First-principles data

When rhombohedral Au2InSn [R3m, no. 160] is calculated with DFT-PBEsol, the volume per atom is 22.5 Å³/atom. We ran GFN1-xTB (tight binding) on CuPt-ordered GaAlAs2 [R3m] (-1.5% biaxial strain in the (0001) plane) and found that its volume per atom is 22.4 Å³/atom. When D022 TaPd3 [I4/mmm] is calculated with DFT (LDA), the volume per atom is 14.6 Å³/atom. Measurements on it find a volume of 15.01 Å³/atom (diffraction). When rhombohedral Zr2B [R-3m, no. 166] is calculated with DFT (r2SCAN), the volume per atom is 17.0 Å³/atom.